Simulation summary

cesium potassium aluminum fluoride (CsKAl₂F₈) (P-4m2), 1:1 superlattice by DFT (r2SCAN) => volume 17.5 Å³ per atom
Ba2ZrPbO6 (P4/mmm), 1 + 1 superlattice by MACE-MPA-0 (machine-learned potential) => volume 15.9 Å³ per atom
tetragonal tungsten trioxide (P4/nmm) by DFT (PBE) => volume 14.3 Å³ per atom [experiment: volume 13.83 Å³/atom (diffraction)]
palladium(II) chloride (C2/c) by DFT (LDA) => volume 20.8 Å³ per atom [experiment: PdCl2 (Pnnm): volume 23.33 Å³/atom (diffraction)]